Relaxed structures from a DFT study of Se on Sb's site in AlSb (F-43m)

They can include metastable forms and reference structures, such as a clean host or a free molecule. Learned potentials proposed many of the starting structures, and made any amorphous part.

A periodic cell (Al27Sb26Se, charge +1), relaxed in r2SCAN+rVV10:
54
Lattice="9.2372 0 -9.2372 0 9.2372 -9.2372 9.2372 9.2372 0" pbc="T T T"
Al 9.267 9.265 -18.45
Al 12.293 12.296 -18.452
Se 10.774 10.767 -16.938
Sb 13.847 13.846 -16.922
Sb 16.954 16.951 -16.924
Al 12.297 9.262 -15.418
Al 9.253 12.311 -15.411
Sb 10.765 7.714 -13.873
Sb 7.712 10.768 -13.871
Sb 13.848 10.794 -13.866
Sb 10.795 13.85 -13.864
Sb 16.935 13.866 -13.854
Sb 13.862 16.942 -13.854
Al 6.161 6.165 -12.316
Al 9.243 9.243 -12.308
Al 12.32 12.318 -12.302
Sb 10.763 4.609 -10.768
Sb 7.696 7.706 -10.782
Sb 13.853 7.705 -10.771
Sb 4.604 10.767 -10.763
Sb 10.781 10.78 -10.774
Sb 16.949 10.795 -10.766
Sb 7.703 13.853 -10.773
Sb 13.861 13.867 -10.778
Sb 10.792 16.948 -10.762
Al 9.239 6.174 -9.242
Al 6.169 9.241 -9.235
Al 12.314 9.24 -9.233
Al 9.24 12.311 -9.236
Al 15.384 12.315 -9.238
Al 12.313 15.381 -9.233
Sb 7.707 4.613 -7.718
Sb 4.603 7.712 -7.713
Sb 10.778 7.7 -7.698
Sb 7.701 10.78 -7.697
Sb 13.853 10.78 -7.699
Sb 10.776 13.85 -7.697
Al 12.321 6.172 -6.158
Al 9.243 9.24 -6.165
Al 15.389 9.241 -6.163
Al 6.173 12.318 -6.158
Al 12.316 12.314 -6.158
Al 9.242 15.384 -6.161
Al 6.159 6.159 -6.149
Sb 4.617 4.618 -4.621
Sb 7.705 7.703 -4.627
Sb 10.777 10.778 -4.625
Al 6.159 3.089 -3.078
Al 3.093 6.16 -3.078
Al 9.225 6.159 -3.079
Al 6.162 9.22 -3.079
Al 12.315 9.239 -3.09
Al 9.24 12.316 -3.094
Al 6.16 6.159 -0.013

A periodic cell (Al27Sb26Se, charge -1), relaxed in r2SCAN+rVV10 with forces of up to 0.10 eV/Å left:
54
Lattice="9.2372 0 -9.2372 0 9.2372 -9.2372 9.2372 9.2372 0" pbc="T T T"
Al 9.295 9.274 -18.41
Sb 13.828 13.838 -16.974
Se 10.779 10.752 -16.93
Sb 16.957 16.959 -16.933
Al 12.262 9.262 -15.465
Al 9.24 6.159 -15.39
Al 6.175 9.244 -15.375
Al 9.238 12.205 -15.432
Al 15.377 12.333 -15.404
Al 12.321 15.373 -15.396
Sb 10.782 7.726 -13.877
Sb 13.834 10.777 -13.876
Sb 10.739 13.836 -13.891
Sb 16.937 13.857 -13.857
Sb 13.854 16.934 -13.858
Sb 7.695 10.812 -13.848
Al 9.251 3.099 -12.3
Al 6.162 6.161 -12.316
Al 12.308 6.167 -12.319
Al 3.099 9.239 -12.3
Al 9.226 9.25 -12.328
Al 12.308 12.335 -12.336
Sb 7.706 7.7 -10.776
Sb 13.856 7.708 -10.776
Sb 4.627 10.807 -10.78
Sb 10.781 10.785 -10.783
Sb 16.96 10.784 -10.756
Sb 7.694 13.873 -10.785
Sb 13.857 13.858 -10.777
Sb 10.774 16.959 -10.755
Sb 10.816 4.602 -10.746
Al 6.153 9.247 -9.252
Al 6.18 3.1 -9.227
Al 9.242 6.143 -9.236
Al 3.083 6.156 -9.239
Al 15.4 6.165 -9.234
Al 12.321 9.248 -9.232
Al 3.056 12.198 -9.221
Al 9.229 12.323 -9.248
Sb 7.723 4.612 -7.663
Sb 4.602 7.724 -7.702
Sb 10.78 7.7 -7.694
Sb 7.693 10.787 -7.697
Sb 13.872 10.786 -7.693
Sb 10.777 13.853 -7.698
Al 6.149 6.164 -6.171
Al 9.24 9.246 -6.156
Al 3.088 3.083 -6.15
Sb 4.618 4.638 -4.617
Sb 7.697 7.702 -4.624
Sb 10.783 10.781 -4.607
Al 6.154 3.079 -3.082
Al 9.244 6.162 -3.08
Al 6.163 9.241 -3.078

A periodic cell (Al64Sb63Se, charge -1), relaxed in r2SCAN+rVV10:
128
Lattice="-12.3163 0 12.3163 0 12.3163 12.3163 -12.3163 12.3163 0" pbc="T T T"
Al -6.149 3.083 3.09
Al -9.232 6.152 3.084
Al -6.185 9.257 3.07
Al -15.392 12.302 3.099
Al -12.322 15.312 3.069
Sb -4.609 4.63 4.622
Sb -7.702 7.711 4.615
Sb -10.783 10.806 4.579
Sb -13.871 13.859 4.63
Al -9.245 9.258 6.135
Al -12.331 12.31 6.149
Al -6.181 12.319 6.136
Al -9.227 3.081 6.167
Al -12.311 6.159 6.166
Al -6.161 6.166 6.157
Al -15.391 9.23 6.16
Al -18.468 12.315 6.169
Al -15.39 15.394 6.157
Sb -7.697 4.63 7.707
Sb -10.773 7.708 7.703
Sb -4.62 7.712 7.698
Sb -13.853 10.773 7.697
Sb -7.706 10.787 7.69
Sb -16.937 13.872 7.697
Sb -10.789 13.857 7.687
Sb -13.857 16.946 7.69
Al -6.164 3.077 9.24
Al -15.387 6.153 9.243
Al -3.078 6.166 9.24
Al -12.318 9.235 9.245
Al -6.16 9.251 9.238
Al -21.537 12.301 9.241
Al -15.397 12.319 9.225
Al -9.239 12.328 9.234
Al -12.326 15.4 9.23
Al -12.304 3.081 9.25
Al -9.237 6.147 9.259
Al -3.061 12.319 9.257
Al -12.31 21.57 9.262
Sb -10.749 4.588 10.806
Sb -13.845 7.688 10.786
Sb -7.7 7.71 10.779
Sb -16.923 10.771 10.767
Sb -10.775 10.788 10.777
Sb -4.608 10.784 10.785
Sb -20.003 13.856 10.76
Sb -13.863 13.861 10.77
Sb -7.691 13.86 10.779
Sb -16.946 16.945 10.775
Sb -10.777 16.934 10.769
Sb -13.851 20.025 10.783
Al -15.384 3.082 12.326
Al -12.309 6.136 12.321
Al -18.467 6.161 12.321
Al -6.179 6.151 12.316
Al -15.385 9.236 12.314
Al -9.235 9.247 12.32
Al -18.478 12.305 12.293
Al -12.318 12.326 12.311
Al -6.152 12.32 12.323
Al -21.546 15.308 12.33
Al -15.405 15.398 12.307
Al -9.232 15.401 12.315
Al -12.323 18.465 12.312
Al -9.237 21.54 12.31
Al -15.37 21.569 12.326
Al -24.59 12.342 12.371
Sb -20.048 10.802 13.841
Sb -16.947 13.852 13.844
Sb -20.035 16.911 13.831
Sb -16.941 20.023 13.848
Sb -13.838 4.6 13.877
Sb -16.932 7.712 13.86
Sb -10.775 7.701 13.857
Sb -13.85 10.788 13.855
Sb -7.691 10.782 13.864
Se -23.097 13.844 13.853
Sb -10.769 13.859 13.859
Sb -4.607 13.855 13.869
Sb -13.863 16.93 13.856
Sb -7.688 16.936 13.858
Sb -10.779 20.002 13.856
Sb -13.825 23.116 13.865
Al -21.6 12.348 15.336
Al -15.378 6.154 15.397
Al -12.312 9.246 15.398
Al -15.396 12.324 15.392
Al -9.227 12.319 15.405
Al -18.488 15.397 15.383
Al -12.316 15.396 15.398
Al -21.562 18.447 15.389
Al -15.404 18.475 15.387
Al -18.48 21.542 15.402
Al -12.322 21.54 15.399
Sb -13.855 7.711 16.933
Sb -16.945 10.786 16.926
Sb -10.767 10.781 16.941
Sb -20.052 13.857 16.898
Sb -13.852 13.857 16.941
Sb -7.687 13.859 16.945
Sb -23.125 16.904 16.907
Sb -16.942 16.93 16.924
Sb -10.775 16.933 16.943
Sb -20.025 19.998 16.925
Sb -13.858 20.003 16.936
Sb -16.942 23.082 16.945
Al -12.319 6.147 18.452
Al -15.396 9.252 18.475
Al -12.309 12.317 18.481
Al -21.567 15.4 18.46
Al -15.395 15.4 18.473
Al -18.48 18.467 18.466
Al -21.545 21.543 18.472
Sb -13.849 10.785 20.025
Sb -16.937 13.857 20.011
Sb -10.764 13.853 20.025
Sb -20.023 16.933 20.004
Sb -13.847 16.93 20.021
Sb -23.101 20.023 20.006
Sb -16.934 20.002 20.012
Sb -20.005 23.082 20.011
Al -21.561 18.476 21.543
Al -18.475 15.402 21.551
Al -18.471 21.544 21.556
Sb -13.823 13.856 23.126
Sb -16.927 16.933 23.1
Sb -20.014 20.004 23.089
Sb -23.091 23.119 23.129

A periodic cell (Al64Sb63Se, charge +1), relaxed in r2SCAN+rVV10:
128
Lattice="-12.3163 0 12.3163 0 12.3163 12.3163 -12.3163 12.3163 0" pbc="T T T"
Al -6.161 6.156 0.006
Al -3.072 6.153 3.087
Al -6.171 9.247 3.091
Sb -4.622 4.616 4.609
Sb -7.706 7.692 4.613
Sb -10.79 10.801 4.596
Sb -13.834 13.846 4.598
Al -3.071 3.092 6.149
Al -9.227 9.248 6.149
Al -6.165 12.306 6.15
Al -6.16 0.005 6.158
Al -12.311 6.156 6.156
Al -6.161 6.155 6.158
Al -0.008 6.154 6.15
Al -15.394 9.245 6.156
Al -3.08 9.236 6.16
Al -12.311 12.322 6.171
Al -9.234 15.399 6.174
Sb -7.708 4.613 7.695
Sb -10.772 7.7 7.696
Sb -4.623 7.698 7.693
Sb -13.858 10.785 7.697
Sb -7.701 10.783 7.702
Sb -16.939 13.866 7.697
Sb -10.774 13.861 7.705
Sb -13.849 16.934 7.699
Al -6.171 3.09 9.248
Al -9.229 6.15 9.247
Al -15.397 6.164 9.233
Al -3.084 6.16 9.235
Al -18.477 9.24 9.239
Al -12.315 9.241 9.233
Al -6.156 9.235 9.238
Al -15.4 12.322 9.234
Al -9.236 12.318 9.243
Al -3.067 12.306 9.248
Al -12.318 15.393 9.244
Al -6.158 15.392 9.237
Al -9.243 18.472 9.241
Al -0.01 9.247 9.252
Sb -10.791 4.597 10.798
Sb -13.859 7.704 10.772
Sb -7.702 7.699 10.783
Sb -16.936 10.78 10.774
Sb -10.774 10.774 10.771
Sb -4.619 10.782 10.782
Sb -20.038 13.844 10.801
Sb -13.857 13.849 10.774
Sb -7.693 13.852 10.776
Sb -16.934 16.93 10.784
Sb -10.774 16.927 10.779
Sb -13.852 20.009 10.784
Al -6.167 6.149 12.31
Al -12.318 6.173 12.314
Al -15.398 9.239 12.317
Al -9.24 9.24 12.315
Al -3.067 9.248 12.309
Al -24.603 12.348 12.346
Al -18.462 12.319 12.32
Al -12.313 12.312 12.31
Al -6.163 12.314 12.318
Al -21.583 15.37 12.345
Al -15.389 15.391 12.316
Al -9.237 15.384 12.315
Al -3.094 15.399 12.313
Al -12.316 18.461 12.319
Al -9.239 21.537 12.319
Sb -13.837 4.6 13.842
Sb -20.038 10.8 13.843
Sb -13.852 10.775 13.847
Sb -16.939 7.702 13.86
Sb -10.776 7.702 13.856
Sb -7.698 10.772 13.851
Sb -10.777 13.847 13.851
Se -23.094 13.851 13.857
Sb -16.928 13.857 13.858
Sb -4.623 13.858 13.853
Sb -20.035 16.912 13.871
Sb -13.855 16.927 13.859
Sb -7.7 16.927 13.852
Sb -16.932 20.016 13.852
Sb -10.778 20.004 13.857
Sb -13.83 23.118 13.872
Al -9.235 6.172 15.397
Al -12.315 9.243 15.391
Al -6.158 9.238 15.391
Al -21.581 12.346 15.369
Al -15.386 12.312 15.39
Al -9.237 12.311 15.388
Al -3.091 12.32 15.394
Al -24.609 15.376 15.372
Al -18.459 15.396 15.398
Al -12.314 15.385 15.391
Al -6.165 15.391 15.394
Al -15.393 18.472 15.391
Al -9.239 18.461 15.394
Al -12.315 21.538 15.396
Sb -13.85 7.703 16.928
Sb -16.931 10.782 16.929
Sb -10.774 10.775 16.928
Sb -7.7 13.849 16.929
Sb -20.035 13.871 16.915
Sb -13.854 13.851 16.931
Sb -23.079 16.916 16.916
Sb -16.931 16.94 16.94
Sb -10.781 16.927 16.933
Sb -20.009 20.018 16.939
Sb -13.858 20.013 16.938
Sb -16.939 23.097 16.934
Al -9.241 9.238 18.474
Al -12.313 12.313 18.465
Al -15.392 15.389 18.47
Al -9.238 15.389 18.466
Al -18.469 18.48 18.478
Sb -13.849 10.782 20.012
Sb -16.932 13.853 20.014
Sb -10.779 13.855 20.007
Sb -20.009 16.943 20.018
Sb -13.86 16.94 20.01
Sb -23.097 20.018 20.019
Sb -16.933 20.027 20.014
Sb -20.013 23.094 20.012
Al -9.239 12.317 21.541
Al -12.318 15.397 21.537
Sb -13.833 13.873 23.116
Sb -16.939 16.944 23.088
Sb -20.013 20.012 23.092
Sb -23.078 23.116 23.119

A periodic cell (Al64Sb63Se, net moment 1 μB), relaxed in r2SCAN+rVV10:
128
Lattice="-12.3163 0 12.3163 0 12.3163 12.3163 -12.3163 12.3163 0" pbc="T T T"
Al -6.157 6.157 0.003
Al -6.16 3.08 3.085
Al -3.072 6.152 3.083
Al -12.302 15.351 3.055
Sb -4.624 4.627 4.621
Sb -7.708 7.713 4.611
Sb -10.787 10.797 4.594
Sb -13.848 13.845 4.61
Al -0.01 6.15 6.145
Al -9.242 9.255 6.148
Al -9.232 3.079 6.156
Al -3.076 3.089 6.153
Al -12.313 6.155 6.159
Al -6.163 6.178 6.156
Al -18.47 12.309 6.165
Al -12.321 12.307 6.168
Al -9.241 15.392 6.156
Sb -7.699 4.627 7.694
Sb -10.774 7.698 7.694
Sb -4.623 7.72 7.695
Sb -13.856 10.761 7.704
Sb -7.703 10.791 7.69
Sb -16.935 13.86 7.706
Sb -10.784 13.859 7.697
Sb -13.86 16.942 7.703
Al -12.312 3.077 9.234
Al -6.169 3.091 9.246
Al -15.389 6.148 9.24
Al -9.237 6.152 9.246
Al -3.083 6.18 9.236
Al -12.31 9.228 9.244
Al -6.162 9.254 9.237
Al -15.391 12.313 9.239
Al -9.238 12.324 9.239
Al -12.319 15.399 9.24
Al -9.239 18.469 9.234
Sb -10.774 4.596 10.792
Sb -13.849 7.683 10.781
Sb -7.697 7.701 10.773
Sb -16.924 10.762 10.774
Sb -10.771 10.776 10.777
Sb -4.613 10.79 10.777
Sb -20.025 13.845 10.788
Sb -13.849 13.851 10.778
Sb -7.691 13.856 10.779
Sb -16.931 16.942 10.775
Sb -10.77 16.929 10.777
Sb -13.851 20.025 10.785
Al -12.308 6.149 12.322
Al -6.171 6.15 12.311
Al -15.386 9.228 12.321
Al -9.234 9.236 12.318
Al -3.073 9.254 12.317
Al -18.462 12.306 12.309
Al -12.309 12.313 12.32
Al -6.156 12.317 12.323
Al -21.58 15.354 12.338
Al -15.391 15.396 12.31
Al -9.232 15.391 12.318
Al -3.084 15.394 12.319
Al -12.314 18.468 12.313
Al -9.237 21.545 12.314
Al -24.604 12.348 12.355
Sb -20.04 10.801 13.846
Sb -16.933 13.856 13.847
Sb -20.032 16.907 13.85
Sb -16.931 20.009 13.85
Sb -13.84 4.597 13.857
Sb -16.94 7.7 13.858
Sb -10.771 7.692 13.859
Sb -13.851 10.776 13.857
Sb -7.693 10.771 13.86
Se -23.096 13.842 13.852
Sb -10.769 13.852 13.86
Sb -4.616 13.855 13.866
Sb -13.85 16.929 13.854
Sb -7.695 16.933 13.857
Sb -10.776 20.007 13.855
Sb -13.835 23.11 13.863
Al -12.313 9.237 15.396
Al -18.487 9.257 15.395
Al -21.599 12.349 15.356
Al -15.391 12.322 15.392
Al -9.233 12.31 15.399
Al -18.471 15.394 15.391
Al -12.312 15.391 15.396
Al -21.557 18.459 15.391
Al -15.394 18.469 15.388
Al -9.237 18.47 15.396
Al -18.476 21.539 15.393
Al -12.318 21.543 15.396
Al -15.405 24.62 15.403
Sb -13.859 7.704 16.933
Sb -16.943 10.792 16.929
Sb -10.771 10.771 16.938
Sb -7.692 13.848 16.94
Sb -20.043 13.86 16.9
Sb -13.849 13.854 16.937
Sb -23.101 16.907 16.914
Sb -16.932 16.93 16.927
Sb -10.775 16.932 16.935
Sb -20.017 19.997 16.931
Sb -13.855 20.003 16.932
Sb -16.938 23.074 16.942
Al -15.398 9.253 18.472
Al -18.492 12.327 18.458
Al -12.309 12.317 18.475
Al -15.393 15.394 18.471
Al -18.473 18.463 18.469
Al -21.556 21.539 18.473
Al -15.392 21.538 18.478
Sb -13.857 10.791 20.019
Sb -16.939 13.861 20.007
Sb -10.766 13.854 20.016
Sb -20.018 16.93 20.007
Sb -13.85 16.93 20.013
Sb -23.1 20.01 20.018
Sb -16.933 19.996 20.014
Sb -20.009 23.074 20.012
Al -21.547 24.62 21.546
Al -12.321 9.255 21.562
Al -15.388 12.331 21.563
Al -18.475 15.397 21.551
Al -18.468 21.54 21.554
Sb -13.832 13.862 23.117
Sb -16.936 16.933 23.096
Sb -20.014 20.007 23.091
Sb -23.09 23.114 23.117

A periodic cell (Al27Sb26Se, charge +1), relaxed in HSE06:
54
Lattice="9.2372 0 -9.2372 0 9.2372 -9.2372 9.2372 9.2372 0" pbc="T T T"
Al 9.267 9.265 -18.45
Al 12.293 12.296 -18.452
Se 10.774 10.767 -16.938
Sb 13.847 13.846 -16.922
Sb 16.954 16.951 -16.924
Al 12.297 9.262 -15.418
Al 9.253 12.311 -15.411
Sb 10.765 7.714 -13.873
Sb 7.712 10.768 -13.871
Sb 13.848 10.794 -13.866
Sb 10.795 13.85 -13.864
Sb 16.935 13.866 -13.854
Sb 13.862 16.942 -13.854
Al 6.161 6.165 -12.316
Al 9.243 9.243 -12.308
Al 12.32 12.318 -12.302
Sb 10.763 4.609 -10.768
Sb 7.696 7.706 -10.782
Sb 13.853 7.705 -10.771
Sb 4.604 10.767 -10.763
Sb 10.781 10.78 -10.774
Sb 16.949 10.795 -10.766
Sb 7.703 13.853 -10.773
Sb 13.861 13.867 -10.778
Sb 10.792 16.948 -10.762
Al 9.239 6.174 -9.242
Al 6.169 9.241 -9.235
Al 12.314 9.24 -9.233
Al 9.24 12.311 -9.236
Al 15.384 12.315 -9.238
Al 12.313 15.381 -9.233
Sb 7.707 4.613 -7.718
Sb 4.603 7.712 -7.713
Sb 10.778 7.7 -7.698
Sb 7.701 10.78 -7.697
Sb 13.853 10.78 -7.699
Sb 10.776 13.85 -7.697
Al 12.321 6.172 -6.158
Al 9.243 9.24 -6.165
Al 15.389 9.241 -6.163
Al 6.173 12.318 -6.158
Al 12.316 12.314 -6.158
Al 9.242 15.384 -6.161
Al 6.159 6.159 -6.149
Sb 4.617 4.618 -4.621
Sb 7.705 7.703 -4.627
Sb 10.777 10.778 -4.625
Al 6.159 3.089 -3.078
Al 3.093 6.16 -3.078
Al 9.225 6.159 -3.079
Al 6.162 9.22 -3.079
Al 12.315 9.239 -3.09
Al 9.24 12.316 -3.094
Al 6.16 6.159 -0.013

A periodic cell (Al27Sb26Se, net moment 1 μB), relaxed in HSE06:
54
Lattice="9.2372 0 -9.2372 0 9.2372 -9.2372 9.2372 9.2372 0" pbc="T T T"
Al 9.275 9.268 -18.438
Sb 13.831 13.835 -16.96
Se 10.772 10.763 -16.944
Sb 16.95 16.954 -16.932
Al 12.267 9.266 -15.453
Al 6.157 9.238 -15.389
Al 9.233 12.233 -15.417
Al 15.392 12.33 -15.408
Al 12.315 15.379 -15.4
Sb 10.768 7.723 -13.878
Sb 7.69 10.785 -13.851
Sb 13.834 10.789 -13.886
Sb 10.754 13.835 -13.884
Sb 16.934 13.861 -13.859
Sb 13.852 16.926 -13.864
Al 9.246 3.092 -12.318
Al 6.161 6.163 -12.317
Al 12.316 6.166 -12.322
Al 3.09 9.235 -12.321
Al 9.232 9.245 -12.316
Al 12.309 12.328 -12.326
Sb 10.796 4.604 -10.762
Sb 7.709 7.692 -10.776
Sb 13.851 7.708 -10.777
Sb 4.627 10.779 -10.787
Sb 10.78 10.785 -10.781
Sb 16.949 10.792 -10.767
Sb 7.697 13.862 -10.783
Sb 13.855 13.86 -10.782
Sb 10.78 16.954 -10.765
Al 6.161 3.093 -9.233
Al 9.246 6.148 -9.234
Al 6.168 9.241 -9.249
Al 12.316 9.246 -9.233
Al 3.064 12.228 -9.238
Al 9.235 12.318 -9.243
Al 12.317 15.392 -9.242
Sb 7.715 4.608 -7.684
Sb 4.601 7.723 -7.713
Sb 10.782 7.698 -7.697
Sb 7.697 10.782 -7.698
Sb 13.862 10.783 -7.698
Sb 10.779 13.854 -7.701
Al 3.085 3.082 -6.157
Al 6.153 6.167 -6.162
Al 9.246 9.246 -6.163
Al 9.239 15.391 -6.162
Sb 4.618 4.631 -4.621
Sb 7.698 7.71 -4.629
Sb 10.783 10.783 -4.617
Al 6.154 3.085 -3.083
Al 9.229 6.161 -3.088
Al 6.152 9.236 -3.087
Al 6.156 6.159 -0.009

A periodic cell (Al27Sb26Se, charge -1), relaxed in HSE06 with forces of up to 0.11 eV/Å left:
54
Lattice="9.2372 0 -9.2372 0 9.2372 -9.2372 9.2372 9.2372 0" pbc="T T T"
Al 9.295 9.274 -18.41
Sb 13.828 13.838 -16.974
Se 10.779 10.752 -16.93
Sb 16.957 16.959 -16.933
Al 12.262 9.262 -15.465
Al 9.24 6.159 -15.39
Al 6.175 9.244 -15.375
Al 9.238 12.205 -15.432
Al 15.377 12.333 -15.404
Al 12.321 15.373 -15.396
Sb 10.782 7.726 -13.877
Sb 13.834 10.777 -13.876
Sb 10.739 13.836 -13.891
Sb 16.937 13.857 -13.857
Sb 13.854 16.934 -13.858
Sb 7.695 10.812 -13.848
Al 9.251 3.099 -12.3
Al 6.162 6.161 -12.316
Al 12.308 6.167 -12.319
Al 3.099 9.239 -12.3
Al 9.226 9.25 -12.328
Al 12.308 12.335 -12.336
Sb 7.706 7.7 -10.776
Sb 13.856 7.708 -10.776
Sb 4.627 10.807 -10.78
Sb 10.781 10.785 -10.783
Sb 16.96 10.784 -10.756
Sb 7.694 13.873 -10.785
Sb 13.857 13.858 -10.777
Sb 10.774 16.959 -10.755
Sb 10.816 4.602 -10.746
Al 6.153 9.247 -9.252
Al 6.18 3.1 -9.227
Al 9.242 6.143 -9.236
Al 3.083 6.156 -9.239
Al 15.4 6.165 -9.234
Al 12.321 9.248 -9.232
Al 3.056 12.198 -9.221
Al 9.229 12.323 -9.248
Sb 7.723 4.612 -7.663
Sb 4.602 7.724 -7.702
Sb 10.78 7.7 -7.694
Sb 7.693 10.787 -7.697
Sb 13.872 10.786 -7.693
Sb 10.777 13.853 -7.698
Al 6.149 6.164 -6.171
Al 9.24 9.246 -6.156
Al 3.088 3.083 -6.15
Sb 4.618 4.638 -4.617
Sb 7.697 7.702 -4.624
Sb 10.783 10.781 -4.607
Al 6.154 3.079 -3.082
Al 9.244 6.162 -3.08
Al 6.163 9.241 -3.078

A periodic cell (Al27Sb26Se, charge +1), relaxed in DD-RSH-CAM:
54
Lattice="9.2372 0 -9.2372 0 9.2372 -9.2372 9.2372 9.2372 0" pbc="T T T"
Al 9.267 9.265 -18.45
Al 12.293 12.296 -18.452
Se 10.774 10.767 -16.938
Sb 13.847 13.846 -16.922
Sb 16.954 16.951 -16.924
Al 12.297 9.262 -15.418
Al 9.253 12.311 -15.411
Sb 10.765 7.714 -13.873
Sb 7.712 10.768 -13.871
Sb 13.848 10.794 -13.866
Sb 10.795 13.85 -13.864
Sb 16.935 13.866 -13.854
Sb 13.862 16.942 -13.854
Al 6.161 6.165 -12.316
Al 9.243 9.243 -12.308
Al 12.32 12.318 -12.302
Sb 10.763 4.609 -10.768
Sb 7.696 7.706 -10.782
Sb 13.853 7.705 -10.771
Sb 4.604 10.767 -10.763
Sb 10.781 10.78 -10.774
Sb 16.949 10.795 -10.766
Sb 7.703 13.853 -10.773
Sb 13.861 13.867 -10.778
Sb 10.792 16.948 -10.762
Al 9.239 6.174 -9.242
Al 6.169 9.241 -9.235
Al 12.314 9.24 -9.233
Al 9.24 12.311 -9.236
Al 15.384 12.315 -9.238
Al 12.313 15.381 -9.233
Sb 7.707 4.613 -7.718
Sb 4.603 7.712 -7.713
Sb 10.778 7.7 -7.698
Sb 7.701 10.78 -7.697
Sb 13.853 10.78 -7.699
Sb 10.776 13.85 -7.697
Al 12.321 6.172 -6.158
Al 9.243 9.24 -6.165
Al 15.389 9.241 -6.163
Al 6.173 12.318 -6.158
Al 12.316 12.314 -6.158
Al 9.242 15.384 -6.161
Al 6.159 6.159 -6.149
Sb 4.617 4.618 -4.621
Sb 7.705 7.703 -4.627
Sb 10.777 10.778 -4.625
Al 6.159 3.089 -3.078
Al 3.093 6.16 -3.078
Al 9.225 6.159 -3.079
Al 6.162 9.22 -3.079
Al 12.315 9.239 -3.09
Al 9.24 12.316 -3.094
Al 6.16 6.159 -0.013

A periodic cell (Al27Sb26Se, net moment 1 μB), relaxed in DD-RSH-CAM:
54
Lattice="9.2372 0 -9.2372 0 9.2372 -9.2372 9.2372 9.2372 0" pbc="T T T"
Al 9.275 9.268 -18.438
Sb 13.831 13.835 -16.96
Se 10.772 10.763 -16.944
Sb 16.95 16.954 -16.932
Al 12.267 9.266 -15.453
Al 6.157 9.238 -15.389
Al 9.233 12.233 -15.417
Al 15.392 12.33 -15.408
Al 12.315 15.379 -15.4
Sb 10.768 7.723 -13.878
Sb 7.69 10.785 -13.851
Sb 13.834 10.789 -13.886
Sb 10.754 13.835 -13.884
Sb 16.934 13.861 -13.859
Sb 13.852 16.926 -13.864
Al 9.246 3.092 -12.318
Al 6.161 6.163 -12.317
Al 12.316 6.166 -12.322
Al 3.09 9.235 -12.321
Al 9.232 9.245 -12.316
Al 12.309 12.328 -12.326
Sb 10.796 4.604 -10.762
Sb 7.709 7.692 -10.776
Sb 13.851 7.708 -10.777
Sb 4.627 10.779 -10.787
Sb 10.78 10.785 -10.781
Sb 16.949 10.792 -10.767
Sb 7.697 13.862 -10.783
Sb 13.855 13.86 -10.782
Sb 10.78 16.954 -10.765
Al 6.161 3.093 -9.233
Al 9.246 6.148 -9.234
Al 6.168 9.241 -9.249
Al 12.316 9.246 -9.233
Al 3.064 12.228 -9.238
Al 9.235 12.318 -9.243
Al 12.317 15.392 -9.242
Sb 7.715 4.608 -7.684
Sb 4.601 7.723 -7.713
Sb 10.782 7.698 -7.697
Sb 7.697 10.782 -7.698
Sb 13.862 10.783 -7.698
Sb 10.779 13.854 -7.701
Al 3.085 3.082 -6.157
Al 6.153 6.167 -6.162
Al 9.246 9.246 -6.163
Al 9.239 15.391 -6.162
Sb 4.618 4.631 -4.621
Sb 7.698 7.71 -4.629
Sb 10.783 10.783 -4.617
Al 6.154 3.085 -3.083
Al 9.229 6.161 -3.088
Al 6.152 9.236 -3.087
Al 6.156 6.159 -0.009

A periodic cell (Al27Sb26Se, charge -1), relaxed in DD-RSH-CAM:
54
Lattice="9.2372 0 -9.2372 0 9.2372 -9.2372 9.2372 9.2372 0" pbc="T T T"
Al 9.295 9.274 -18.41
Sb 13.828 13.838 -16.974
Se 10.779 10.752 -16.93
Sb 16.957 16.959 -16.933
Al 12.262 9.262 -15.465
Al 9.24 6.159 -15.39
Al 6.175 9.244 -15.375
Al 9.238 12.205 -15.432
Al 15.377 12.333 -15.404
Al 12.321 15.373 -15.396
Sb 10.782 7.726 -13.877
Sb 13.834 10.777 -13.876
Sb 10.739 13.836 -13.891
Sb 16.937 13.857 -13.857
Sb 13.854 16.934 -13.858
Sb 7.695 10.812 -13.848
Al 9.251 3.099 -12.3
Al 6.162 6.161 -12.316
Al 12.308 6.167 -12.319
Al 3.099 9.239 -12.3
Al 9.226 9.25 -12.328
Al 12.308 12.335 -12.336
Sb 7.706 7.7 -10.776
Sb 13.856 7.708 -10.776
Sb 4.627 10.807 -10.78
Sb 10.781 10.785 -10.783
Sb 16.96 10.784 -10.756
Sb 7.694 13.873 -10.785
Sb 13.857 13.858 -10.777
Sb 10.774 16.959 -10.755
Sb 10.816 4.602 -10.746
Al 6.153 9.247 -9.252
Al 6.18 3.1 -9.227
Al 9.242 6.143 -9.236
Al 3.083 6.156 -9.239
Al 15.4 6.165 -9.234
Al 12.321 9.248 -9.232
Al 3.056 12.198 -9.221
Al 9.229 12.323 -9.248
Sb 7.723 4.612 -7.663
Sb 4.602 7.724 -7.702
Sb 10.78 7.7 -7.694
Sb 7.693 10.787 -7.697
Sb 13.872 10.786 -7.693
Sb 10.777 13.853 -7.698
Al 6.149 6.164 -6.171
Al 9.24 9.246 -6.156
Al 3.088 3.083 -6.15
Sb 4.618 4.638 -4.617
Sb 7.697 7.702 -4.624
Sb 10.783 10.781 -4.607
Al 6.154 3.079 -3.082
Al 9.244 6.162 -3.08
Al 6.163 9.241 -3.078
